compound & space group & system & experiment & theory & theoretical band gap [eV] \\
\hline
Ni2HgPb & #187 & - & - & PBEsol & 0.00 \\
HfTiGe2O8 & #119 & - & - & PBE & 2.74 \\
Ga2TeSe & R3m & sheet, 2 layers & GaTe0.5Se0.5 (alloy, monoclinic, C2/m): band gap = 1.8 eV (nanostructure, photoluminescence) & r2SCAN+D3(BJ) & 1.32 \\
Mo2Te3Se & - & sheet & - & revPBE & 0.00 \\
Cu3Si (tricopper silicide) & - & film with its surfaces parallel to the (100) planes, slab thickness of about 7 Å & - & PBE & 0.00 \\
BaSeS & #9 & (010) face, 4.9 Å thick film & - & HSE06@PBE & 2.77 \\
SrPbBa2Ti4O12 & I4/mmm & - & - & HSE03 & 2.86 \\
KRb5F6 & #12 & - & - & HSEsol & 7.66 \\
TaNbC2 & #166 & (010) face, 6.3 Å thick film & - & PBE & 0.00 \\
MgZn4S5 & #82 & (100) face, 17.1 Å thick film & - & PBE0@PBE & 3.47 \\
AgCu3O2 & #166 & (0001) face, 6.1 Å thick film & - & PBE & 1.01 \\
Si3As3N & #176 & (0001) face, 9.6 Å thick film & - & r2SCAN & 1.36 \\